{"compound": "MgCd4Se2Te3", "space_group": "R3m", "system": "at 2 GPa", "method": "r2SCAN", "atomic volume [A^3/atom]": 31.0}
{"compound": "NiSi2", "space_group": "Fm-3m", "method": "r2SCAN", "intrinsic resistivity at 300 K [uOhm cm]": 11.5, "observed": "resistivity 50 μΩ cm"}
{"compound": "B20 RuGe", "space_group": "P213", "method": "PBEsol+DMFT", "calculated band-gap energy [eV]": 0.00, "observed": "band gap 0.15 eV (B20 cubic, ceramic, electrical resistivity)"}
{"compound": "cubic BaSr", "space_group": "Pm-3m", "method": "MACE-MPA-0 (machine-learned potential)", "atomic volume [A^3/atom]": 58.4}
{"compound": "orthorhombic LiGaF4", "space_group": "Cmmm", "method": "LDA", "calculated minimum direct band gap [eV]": 5.374}
{"compound": "rhombohedral ZnPbF6", "space_group": "R-3", "method": "PBEsol", "calculated band-gap energy [eV]": 1.10}
{"compound": "hexagonal Ru2N", "space_group": "P63/mmc", "method": "HSE06", "atomic volume [A^3/atom]": 10.8}
{"compound": "tetragonal PtCu2Al", "space_group": "I-4m2", "system": "at the lattice parameters of PtNi2Al", "method": "PBEsol", "electronic density of states near the Fermi level (within about 0.2 eV) [states/eV per atom]": 0.341, "mean magnitude of the group velocity on the Fermi surface [10⁵ m/s]": 7.883}
{"compound": "orthorhombic Sc3NiCu2", "space_group": "Cmmm", "system": "at a pressure of 2 GPa", "method": "PBEsol", "atomic volume [A^3/atom]": 15.8}
{"compound": "monoclinic TiV3Mo2Ru2N4", "space_group": "C2", "method": "PBEsol", "remark": "doubtful: it relaxed to a cell whose proportions differ from the given one's by over 8%", "B_0 [GPa]": 244}
{"compound": "trigonal Ga6P4AsSb", "space_group": "P3m1", "method": "r2SCAN", "ΔE_f [eV/atom]": -0.41}
{"compound": "AgInS2", "space_group": "R3m", "method": "PBEsol+D3(BJ)+SOC", "calculated band-gap energy [eV]": 0.00, "observed": "AgInS2 (phase not stated): band gap 1.87 eV (approximate)"}
{"compound": "cubic NiSb2", "space_group": "Fm-3m", "system": "at the lattice parameters of PtSb2", "method": "r2SCAN", "mean nearest-neighbor separation [Å]": 2.857, "mean distance between the nickel site and the 8 closest atoms [Å]": 2.857}
{"compound": "Rb3AuBr2", "space_group": "I4/mmm", "method": "PBEsol", "elastic Debye temperature θ_D [K]": 118.0}
{"compound": "monoclinic HfZr3Ga4", "space_group": "Cm", "method": "PET-OMAD-S (machine-learned potential)", "remark": "without LO-TO splitting", "highest optical phonon frequency at Γ [cm^-1]": 249}
{"compound": "orthorhombic RuP4", "space_group": "C2221", "method": "OFR2", "electron band mass [m0]": 0.34}
{"compound": "tetragonal SrBe2N2", "space_group": "I4/mcm", "method": "PBEsol", "modulus of rigidity (Hill average) [GPa]": 72.78, "polycrystalline Young's modulus (Hill) [GPa]": 179.0, "c11 [GPa]": 281.6, "c12 [GPa]": 162.3, "c13 [GPa]": 30.43}
{"compound": "monoclinic TeSe2", "space_group": "C2", "system": "uniaxially strained by +0.8% along [010]", "method": "HSE06+D3", "remark": "without LO-TO splitting", "highest optical phonon frequency at Γ [cm^-1]": 237}
{"compound": "hexagonal CaNi3Al2", "space_group": "P6/mmm", "system": "at a pressure of 4 GPa", "method": "LDA", "remark": "without LO-TO splitting", "highest optical phonon frequency at Γ [cm^-1]": 427}
{"compound": "orthorhombic Ga2BN2As", "space_group": "Imm2", "method": "SCAN+rVV10", "atomic volume [A^3/atom]": 12.1}
{"compound": "hexagonal CdHgO2", "space_group": "P63/mmc", "method": "PBEsol+U", "lowest q = 0 optical phonon frequency ν_opt (minus sign if imaginary) [cm^-1]": 10.53}
{"compound": "monoclinic Rb4AuHCl2", "space_group": "P2/m", "system": "at the lattice parameters of Cs4AuHCl2", "method": "HSE06", "calculated minimum direct band gap [eV]": 3.132}
{"compound": "C15 ZrCr2", "space_group": "Fd-3m", "method": "LDA", "atomic volume [A^3/atom]": 14.2, "observed": "volume 15.65 Å³/atom (diffraction)"}
{"compound": "tetragonal Hf3TiCN3", "space_group": "I4mm", "method": "r2SCAN", "atomic volume [A^3/atom]": 11.4}